First-principles data

tetragonal Al3Ag4 in I4mm, +1.2% biaxial strain in the (001) plane by DFT (PBEsol) (remark: doubtful) → DOS within ~0.2 eV of EF 0.394 states/eV per atom
InGaO3 in C2/c by SevenNet-l3i5 (machine-learned potential) → atomic volume 12.8 Å³/atom [lab value: InGaO3 (P63/mmc): volume 11.42 Å³/atom (diffraction)]